{"compound": "SbTeI", "space_group": "C2/m", "system": "on the r2SCAN+rVV10 structure", "method": "evGW0", "calculated band gap [eV]": 1.5, "experimental value": "SbTeI (phase not stated): optical gap 1.25 eV (along c, E parallel to c)"}
{"compound": "CaI₂", "space_group": "P3̄m1, No. 164", "system": "structure from r2SCAN with the rVV10 vdW correction", "method": "HISS", "calculated band gap [eV]": 5.0, "experimental value": "band gap 6.0 eV"}
{"compound": "Cs₅P₅Se₁₂", "space_group": "P4̄, No. 81", "system": "structure from r2SCAN with the rVV10 vdW correction", "method": "DD-RSH-CAM with r2SCAN's spin-orbit coupling", "calculated band gap [eV]": 2.9, "experimental value": "optical gap 2.17 eV (approximate, absorption edge)"}
{"compound": "monoclinic Cl₃Cr", "system": "r2SCAN+U+rVV10 relaxed structure", "method": "CAM-B3LYP", "calculated band gap [eV]": 7.1, "experimental value": "optical gap 3.1 eV (monoclinic layered, optical transmission)"}
{"compound": "Cs₂PdSe₈", "space_group": "I4₁/acd, No. 142", "system": "structure from r2SCAN with the rVV10 vdW correction", "method": "an optimally tuned hybrid with r2SCAN's spin-orbit coupling", "calculated band gap [eV]": 2.5}
{"compound": "EuCd2P2", "space_group": "P-3m1", "method": "B3LYP", "calculated band gap [eV]": 1.1, "experimental value": "band gap 1.23 eV (4 K, infrared transmission edge)"}
{"compound": "Br₅RbSn₂", "space_group": "I4/mcm, No. 140", "system": "structure from r2SCAN with the rVV10 vdW correction", "method": "G0W0@PBE", "calculated band gap [eV]": 3.8, "experimental value": "band gap 3.08 eV (powder, diffuse reflectance)"}
{"compound": "MgS", "space_group": "F-43m", "method": "r2SCAN-L", "calculated band gap [eV]": 4.0}
{"compound": "hexagonal Na₃Sb", "method": "HSE06", "calculated band gap [eV]": 1.0, "experimental value": "band gap 1.1 eV (hexagonal, Na3As type, n-type)"}
{"compound": "antifluorite Na₂O", "method": "r2SCAN+rVV10", "calculated band gap [eV]": 2.6}
{"compound": "Cu3SbSe4", "space_group": "I-42m", "system": "on the r2SCAN structure", "method": "GLLB-SC", "calculated band gap [eV]": 0.0, "experimental value": "band gap 0.31 eV"}
{"compound": "wurtzite BeO", "space_group": "P6₃mc, No. 186", "method": "HSE06", "calculated band gap [eV]": 9.6, "experimental value": "band gap 10.6 eV"}
{"compound": "perovskite FeO₃Y", "method": "revPBE+D3", "calculated band gap [eV]": 0.6, "experimental value": "band gap 2.6 eV (n-type)"}
{"compound": "KNb₃O₈", "space_group": "Cmcm, No. 63", "system": "r²SCAN-relaxed geometry", "method": "evGW0", "calculated band gap [eV]": 4.9, "experimental value": "band gap 3.7 eV (powder)"}
{"compound": "Ag₂I₃O₁₁V", "space_group": "Pbca, No. 61", "method": "r2SCAN+D3", "calculated band gap [eV]": 1.0}
{"compound": "BLiO₃Sr", "space_group": "P2₁/c, No. 14", "method": "PBE0", "calculated band gap [eV]": 6.9, "experimental value": "BLiO3Sr (P21/c): optical gap 5.81 eV (powder, Gd-doped phosphor study, sol-gel, diffuse reflectance)"}
{"compound": "defect chalcopyrite CdGa2S4", "space_group": "I-4", "method": "SCAN", "calculated band gap [eV]": 2.7, "experimental value": "band gap 3.4 eV (indirect, optical absorption)"}
{"compound": "I₃PbTl", "space_group": "Cmcm, No. 63", "method": "r2SCAN+D4", "calculated band gap [eV]": 2.5, "experimental value": "band gap 2.25 eV (single crystal)"}
{"compound": "AgIO3", "space_group": "Pca21", "method": "HSEsol", "calculated band gap [eV]": 3.9, "experimental value": "band gap 3.4 eV (approximate value)"}
{"compound": "B₃CsGeO₇", "space_group": "Pna2₁, No. 33", "system": "r²SCAN-relaxed geometry", "method": "G0W0@PBE", "calculated band gap [eV]": 8.0, "experimental value": "band gap 5.76 eV"}
{"compound": "Ti3O5(OH)2", "space_group": "C2/m", "system": "on the r2SCAN+rVV10 structure", "method": "r2SCAN with its own U and V", "calculated band gap [eV]": 4.9, "experimental value": "Ti3O5(OH)2 (layered trititanate, C2/m): band gap 3.65 eV (nanostructure, UV-vis diffuse reflectance)"}
{"compound": "P₂S₈Zn₃", "space_group": "P4̄n2, No. 118", "system": "r²SCAN-relaxed geometry", "method": "G0W0@PBE", "calculated band gap [eV]": 3.9, "experimental value": "band gap 3.12 eV (optical)"}
{"compound": "CuLaOTe", "space_group": "P4/nmm, No. 129", "system": "r²SCAN-relaxed geometry", "method": "r2SCAN0", "calculated band gap [eV]": 3.1, "experimental value": "band gap 2.31 eV (298 K, bulk sample)"}
{"compound": "cristobalite-type BO₄P", "space_group": "I4̄, No. 82", "system": "r²SCAN-relaxed geometry", "method": "QSGW", "calculated band gap [eV]": 12.8}